Calculated properties

Compound & Symmetry & Case & observed & Method & Remark & Computed band gap E$_g$ [eV] \\
\hline
orthorhombic B$_4$P$_3$N & Imm2, no. 44 & - & - & HSE06 & - & 0.9 \\
tetragonal AlHg$_3$La & I4mm, no. 107 & - & - & LDA & - & 0.0 \\
hexagonal SnCuHf & P6$_3$mc, no. 186 & +1% strain applied along the [1-100] axis & - & HSE06 & - & 0.0 \\
tetragonal PtPdTi$_2$Ge$_2$ & P-4m2, no. 115 & - & - & r2SCAN0 & - & 1.9 \\
InAlAsSb & Pmm2 & -2.4% biaxial strain in the (100) plane & - & optB86b-vdW & - & 0.4 \\
monoclinic V$_2$MgS$_5$O & Cm, no. 8 & - & - & r2SCAN0 & - & 2.5 \\
CdBe4SSe4 & I-4m2 & - & - & r2SCAN & - & 2.8 \\
trigonal V$_2$Ag$_2$MgBaO$_8$ & P-3, no. 147 & - & - & r2SCAN+D3(BJ)-ATM & - & 3.3 \\
ZnGa2STe2Se & P1 & -0.8% biaxial strain in the (100) plane & - & HSE06 & - & 1.8 \\
monoclinic Cu$_3$Ga$_2$LaO$_6$ & C2/m, no. 12 & - & - & HSE06 & - & 2.6 \\
cubic Cu$_3$V & Fm-3m, no. 225 & - & - & HSE06 & - & 0.0 \\
monoclinic TiSnO$_3$ & P2$_1$/m, no. 11 & - & TiSnO3 (R-3): band gap 1.82 eV (powder, diffuse reflectance) & CAM-B3LYP & - & 6.2 \\
tetragonal ReRb$_3$O$_4$ & I-42m, no. 121 & in the unit cell of Cs$_3$ReO$_4$ & - & r2SCAN0 & - & 4.1 \\
rhombohedral Ge$_3$Si$_4$ & R-3m, no. 166 & - & - & r2SCAN & - & 0.8 \\
VGeAs & I4mm & on the lattice of NbGeAs & - & TM & - & 0.0 \\
cubic CuNi & Pm-3m, no. 221 & in the unit cell of PdCu & - & HSE06 & - & 0.0 \\
monoclinic IrN$_2$ & P2$_1$/c, no. 14 & - & - & rev-vdW-DF2 & - & 0.5 \\
monoclinic SnHf$_2$STe$_5$ & Cm, no. 8 & - & - & N12-SX & - & 0.0 \\
monoclinic Ge$_2$SO$_3$ & Cm, no. 8 & - & - & rVV10 & - & 0.6 \\
rhombohedral ZnHg$_2$Cd$_2$Se$_5$ & R3m, no. 160 & - & - & HSE06 & - & 0.6 \\
orthorhombic AlInPAs & Pmm2, no. 25 & in the unit cell of InGaPAs & - & HSE06 & - & 1.6 \\
orthorhombic Ca$_6$SiGeO$_2$ & Imm2, no. 44 & under an applied pressure of 2 GPa & Ca6SiGeO2 (alloy, Pnma) at ambient pressure: band gap 0.84 eV (diffuse reflectance) & r2SCAN & - & 0.3 \\
tetragonal Sn$_3$In & I4/mmm, no. 139 & - & - & PBEsol & - & 0.0 \\
rhombohedral Al$_4$PAsSb$_2$ & R3m, no. 160 & [1-100], [11-20] shear strain component = +1.2% & - & CAM-B3LYP+SOC & - & 3.6 \\
rhombohedral Zn$_2$CdMgO$_4$ & R3m, no. 160 & - & - & TASK & - & 1.8 \\
orthorhombic ordered Mg$_{0.75}$Cd$_{0.25}$O & Cmmm, no. 65 & - & - & r2SCAN & - & 3.1 \\
tetragonal AlIr$_2$HfY & I-4m2, no. 119 & - & - & LDA & - & 0.0 \\
rhombohedral Ga$_4$InP$_2$Sb$_3$ & R3m, no. 160 & - & - & HSE12 & doubtful & 0.3 \\
rhombohedral SbLaO$_3$ & R3m, no. 160 & - & - & HISS & - & 5.3 \\
tetragonal ZnPb$_2$MgSe$_4$ & P-42m, no. 111 & - & - & HSE06 & - & 1.0 \\
Ir7Rh2 & P-31m & - & - & HSE06 & - & 0.0 \\
tetragonal InTlCuAgS$_4$ & I-4, no. 82 & - & - & B3LYP & - & 0.8 \\